Computed values

* ZrSnC<sub>2</sub> [P-4m2]: PBEsol mass density 6.004 g/cc, ⟨d<sub>NN</sub>⟩ 2.186 Å, lattice parameter along the a axis 3.581 Å, length of lattice vector c 5.045 Å, mean bond length between the Zr site and its 4 nearest neighbours 2.181 Å
* Zr3MoSi4 [Pm]: PBE mass density 5.957 g/cc, ⟨d<sub>NN</sub>⟩ 2.567 Å, lattice parameter along the a axis 5.217 Å, lattice parameter b 3.785 Å, length of lattice vector c 6.805 Å, conventional-cell β 91.23 degrees
* MnTa2Fe [P4/mmm]: LDA mass density 14.51 g/cc, ⟨d<sub>NN</sub>⟩ 2.599 Å, lattice parameter along the a axis 3.008 Å, length of lattice vector c 5.980 Å, mean bond length between the Mn site and its 12 nearest neighbours 2.731 Å
* ordered CdHf<sub>0.5</sub>Ti<sub>0.5</sub>O<sub>3</sub> [R3]: PBE mass density 7.026 g/cc, ⟨d<sub>NN</sub>⟩ 2.049 Å, lattice parameter along the a axis 5.573 Å, length of lattice vector c 14.42 Å, mean bond length between the Ti site and its 6 nearest neighbours 2.015 Å
* LaAlPAs [Pmm2]: PBEsol mass density 4.036 g/cc, ⟨d<sub>NN</sub>⟩ 2.607 Å, lattice parameter along the a axis 4.153 Å, lattice parameter b 4.182 Å, length of lattice vector c 19.32 Å, mean bond length between the La site and its 4 nearest neighbours 2.855 Å
* Ti2Mo2Co5Ni [P4/mmm]: PBE mass density 8.294 g/cc, ⟨d<sub>NN</sub>⟩ 2.531 Å, lattice parameter along the a axis 3.004 Å, length of lattice vector c 14.22 Å, mean bond length between the Mo site and its 9 nearest neighbours 2.588 Å
* PbAl<sub>2</sub>ZrO<sub>6</sub> [R32]: PBE mass density 6.912 g/cc, ⟨d<sub>NN</sub>⟩ 1.991 Å, lattice parameter along the a axis 5.344 Å, length of lattice vector c 13.06 Å, mean bond length between the Zr site and its 3 nearest neighbours 2.074 Å
* PtSeTe [P3m1], P3m1 order with 100% unlike pairs: r2SCAN+D3(BJ) mass density 9.907 g/cc, ⟨d<sub>NN</sub>⟩ 2.604 Å
* hexagonal close-packed Zn: PBEsol mass density 7.776 g/cc, ⟨d<sub>NN</sub>⟩ 2.656 Å; vs experiment: density = 7.14 g/cm³ (hexagonal close-packed)
* Al4GeO8 [C2/m]: PBE mass density 3.860 g/cc, ⟨d<sub>NN</sub>⟩ 1.813 Å, lattice parameter along the a axis 11.84 Å, lattice parameter b 2.947 Å, length of lattice vector c 9.236 Å, conventional-cell β 124.5 degrees; vs experiment: Al4GeO8 (phase not stated): density = 3.63 g/cm³
* scheelite-type HfSiO<sub>4</sub>: PBE mass density 7.525 g/cc, ⟨d<sub>NN</sub>⟩ 1.746 Å, lattice parameter along the a axis 4.757 Å, length of lattice vector c 10.56 Å, mean bond length between the Si site and its 4 nearest neighbours 1.666 Å; vs experiment: density = 7.76 g/cm³ (scheelite type), a = 4.719, c = 10.433 Å (scheelite type)
* BaSrMg4As4 [P-3m1]: PBE mass density 3.898 g/cc, ⟨d<sub>NN</sub>⟩ 2.828 Å, lattice parameter along the a axis 4.480 Å, length of lattice vector c 15.24 Å, mean bond length between the As site and its 4 nearest neighbours 2.716 Å
* α-ZrSi [Pnma]: r2SCAN mass density 5.609 g/cc, ⟨d<sub>NN</sub>⟩ 2.601 Å, lattice parameter along the a axis 7.005 Å, lattice parameter b 3.794 Å, length of lattice vector c 5.315 Å, mean bond length between the Zr site and its 7 nearest neighbours 2.789 Å; vs experiment: density = 5.65 g/cm³ (FeB type, x-ray), a = 6.993, b = 3.784, c = 5.3 Å (powder, Debye-Scherrer XRD, on the paper's own axes)
* Ta<sub>3</sub>Ge<sub>2</sub>Si [P-3m1]: LDA mass density 11.70 g/cc, ⟨d<sub>NN</sub>⟩ 2.547 Å, lattice parameter along the a axis 3.624 Å, length of lattice vector c 8.936 Å, mean bond length between the Ge site and its 6 nearest neighbours 2.600 Å
* CsRbAl<sub>2</sub>Cl<sub>6</sub> [No. 216]: r2SCAN mass density 2.832 g/cc, ⟨d<sub>NN</sub>⟩ 2.667 Å, lattice parameter along the a axis 10.44 Å, mean bond length between the Al site and its 6 nearest neighbours 2.610 Å
* In<sub>3</sub>La [Pm-3m]: PBE mass density 7.277 g/cc, ⟨d<sub>NN</sub>⟩ 3.391 Å, lattice parameter along the a axis 4.796 Å, mean bond length between the In site and its 12 nearest neighbours 3.391 Å; vs experiment: a = 4.739 Å